DFT-LDA predicts that the FeCo3 (111) surface [Pm-3m] (slab thickness = 4.0 Å) has a density of states N(E) averaged over approximately EF ± 0.2 eV of 1.028 states/eV per atom, a near-EF spin polarization of -48.02 % and a maximum local spin moment of 2.515 Bohr magnetons.
LDA (VWN) gives nickel(II) telluride (NiTe) [R-3m] a density of states N(E) averaged over approximately EF ± 0.2 eV of 0.650 states/eV per atom and an average Fermi velocity of 5.288 10⁵ m/s.
DFT (PBE) predicts that the (010) surface of BaSrMg2 [Cm] (6.1 Å film) has a density of states N(E) averaged over approximately EF ± 0.2 eV of 1.355 states/eV per atom.
vdW-DF-cx predicts that an ultrathin sheet of ReMo4S10 [Cm] (layer count 2) has a density of states N(E) averaged over approximately EF ± 0.2 eV of 0.375 states/eV per atom.
DFT-LDA predicts that Pt2Si3 [P63/mmc] has a density of states N(E) averaged over approximately EF ± 0.2 eV of 0.316 states/eV per atom.
DFT (PBE) gives the Ge3C (11-20) surface [P3m1] (slab thickness = 3.6 Å) a density of states N(E) averaged over approximately EF ± 0.2 eV of 0.184 states/eV per atom.
DFT (PBE) predicts that the CV2 (010) surface [Pbcn] (slab thickness = 11.5 Å) has a density of states N(E) averaged over approximately EF ± 0.2 eV of 0.834 states/eV per atom.
RPBE gives the (010) surface of W3Mo2 [Fmmm] (8.9 Å film) (remark: doubtful) a density of states N(E) averaged over approximately EF ± 0.2 eV of 0.824 states/eV per atom.
r2SCAN meta-GGA predicts that the (11-20) surface of Pt2NiCuAl5 [P3m1] (6.1 Å film) has a density of states N(E) averaged over approximately EF ± 0.2 eV of 0.486 states/eV per atom.
revPBE gives a thin (010)-oriented layer of W2RuZr3Si3 (film thickness ca. 12 Å, Miller–Bravais indices {10-10} in the underlying hexagonal lattice) a density of states N(E) averaged over approximately EF ± 0.2 eV of 0.752 states/eV per atom.
vdW-DF-cx gives the tetragonal palladium(II) fluoride (100) surface (slab thickness = 9.6 Å) a density of states N(E) averaged over approximately EF ± 0.2 eV of 0.769 states/eV per atom.
WC gives the (010) surface of HfWO4 [Cmmm] (6.9 Å film) a density of states N(E) averaged over approximately EF ± 0.2 eV of 0.579 states/eV per atom.
DFT-LDA gives the SnCu3 (0001) surface [P63/mmc] (slab thickness = 6.4 Å) a density of states N(E) averaged over approximately EF ± 0.2 eV of 0.388 states/eV per atom.
DFT-LDA predicts that manganese phosphide (MnP) [Pnma] has a density of states N(E) averaged over approximately EF ± 0.2 eV of 0.538 states/eV per atom, a near-EF spin polarization of -43.46 % and a maximum local spin moment of 1.511 Bohr magnetons. Experimentally, it has an ordered moment of 1.29 μB (for Mn).
DFT-LDA gives VHfSe4 [P2/m] a density of states N(E) averaged over approximately EF ± 0.2 eV of 0.575 states/eV per atom, a near-EF spin polarization of 50.20 % and a maximum local spin moment of 0.966 Bohr magnetons.
DFT-LDA predicts that MgSiTe3 [R3m] has a density of states N(E) averaged over approximately EF ± 0.2 eV of 0.499 states/eV per atom.
WC predicts that the NiAs-type SnPt (10-10) surface [P63/mmc] (slab thickness = 7.1 Å) has a density of states N(E) averaged over approximately EF ± 0.2 eV of 0.499 states/eV per atom.
DFT (PBEsol) gives the L12 Cu3Pt (111) surface (slab thickness = 6.5 Å) (remark: doubtful) a density of states N(E) averaged over approximately EF ± 0.2 eV of 0.358 states/eV per atom.
r2SCAN meta-GGA gives the Sn6CuAu5 (10-10) surface [P-3m1] (slab thickness = 3.7 Å) a density of states N(E) averaged over approximately EF ± 0.2 eV of 0.566 states/eV per atom.
DFT (PBE) gives the Heusler SnMnNi2 (110) surface [Fm-3m] (slab thickness = 8.6 Å) a density of states N(E) averaged over approximately EF ± 0.2 eV of 0.652 states/eV per atom and a near-EF spin polarization of -28.87 %.
DFT (PBEsol) gives the PdYGe (110) surface [F-43m] (slab thickness = 6.8 Å) a density of states N(E) averaged over approximately EF ± 0.2 eV of 0.699 states/eV per atom.
DFT (PBEsol) gives TiPtCuAl3 [Amm2] a density of states N(E) averaged over approximately EF ± 0.2 eV of 0.468 states/eV per atom.
DFT (PBE) gives nickel trialuminide (NiAl3) [P21/m] a density of states N(E) averaged over approximately EF ± 0.2 eV of 0.392 states/eV per atom.
DFT-LDA predicts that the Al6Ga (100) surface [C2/m] (slab thickness = 9.4 Å) has a density of states N(E) averaged over approximately EF ± 0.2 eV of 0.385 states/eV per atom.
DFT (PBE) gives the (100) surface of SrAg2Si2 [I4/mmm] (4.4 Å film) (remark: doubtful) a density of states N(E) averaged over approximately EF ± 0.2 eV of 0.719 states/eV per atom.
DFT-LDA predicts that the Al2NiPt (100) surface [I4/mmm] (slab thickness = 8.3 Å) has a density of states N(E) averaged over approximately EF ± 0.2 eV of 0.356 states/eV per atom.
DFT-LDA gives the WSiGe (010) surface [Cmmm] (slab thickness = 4.0 Å) a density of states N(E) averaged over approximately EF ± 0.2 eV of 1.005 states/eV per atom.
DFT (PBEsol) predicts that a thin (100)-oriented layer of hafnium monosilicide (HfSi) (thickness ~14 Å, Zr replacing the outermost Hf atoms) has a density of states N(E) averaged over approximately EF ± 0.2 eV of 0.533 states/eV per atom.
PBEsol+SOC predicts that InSn [C2/m] has a density of states N(E) averaged over approximately EF ± 0.2 eV of 0.468 states/eV per atom and an average Fermi velocity of 12.82 10⁵ m/s.
r2SCAN meta-GGA predicts that the Ti2CS MAX phase (11-20) surface (slab thickness = 7.9 Å) has a density of states N(E) averaged over approximately EF ± 0.2 eV of 0.465 states/eV per atom.
DFT-LDA predicts that a thin (11-20)-oriented layer of NiPdCo (thickness: approx. 8 Å) has a density of states N(E) averaged over approximately EF ± 0.2 eV of 1.304 states/eV per atom, a near-EF spin polarization of -71.79 % and a maximum local spin moment of 1.918 Bohr magnetons.
DFT (PBE) predicts that the (11-20) surface of WC-type MoN [P-6m2] (4.3 Å film) has a density of states N(E) averaged over approximately EF ± 0.2 eV of 0.748 states/eV per atom.